Computed values

Crystal & Space group & System & lab value & Functional & Remark & Result \\
\hline
MgCdTe2 & P3m1 & (11-20) surface, 9.2 Å film & - & GGA-PBEsol & - & γ_surf 0.3 J m-2 \\
WSeTe & P-3m1 & freestanding sheet, thickness of 3 layers & - & rev-vdW-DF2 & doubtful & electron affinity (EA) 4.0 eV \\
Ga7HgAs8 & Cm & close pair & - & PET-OMat-S (machine-learned potential) & - & pair binding energy (negative = bound) 0.146 eV \\
ScHf3 & P63/mmc & (10-10)-oriented surface, film 11.1 angstroms in thickness & - & GGA-PBE & - & DOS near E_F (about ±0.2 eV) 1.165 states/eV per atom \\
AlIn5PNAs3Sb & P1 & - & - & HSE06 & doubtful: the step to a band edge, which was taken from another method's bands, may not hold here & calculated E_g 0.0 eV \\
open-framework silicon (Si24) & - & - & Si (Fd-3m): volume 20.02 Å³/atom (298 K, diffraction) & r²SCAN & - & mean atomic volume 22 Å3/atom \\
wurtzite indium phosphide & - & - & InP (P63mc): band gap 1.42 eV (nanostructure, 300 K, photoluminescence) & LDA & - & calculated E_g 0.7 eV \\
2H-tin disulfide & - & - & smallest direct gap 2.88 eV (optical measurement) & HSEsol & - & calculated minimum direct band gap 2.605 eV \\
TaNb & Cmmm & (010)-oriented surface, film 9.3 angstroms in thickness & - & r²SCAN & - & DOS near E_F (about ±0.2 eV) 1.268 states/eV per atom \\
Ti3Nb2N5 & I4/mmm & - & - & GGA-PBEsol & - & mean atomic volume 10 Å3/atom \\
B2 CoFe & Pm-3m & (110) surface, 12.1 Å film & - & WC & - & work function φ 4.7 eV \\
NbMoSe4 & P-6m2 & neutral Vac_Nb, supercell of 24 atoms & - & LDA & - & DOS near E_F (about ±0.4 eV) 0.287 states/eV per atom \\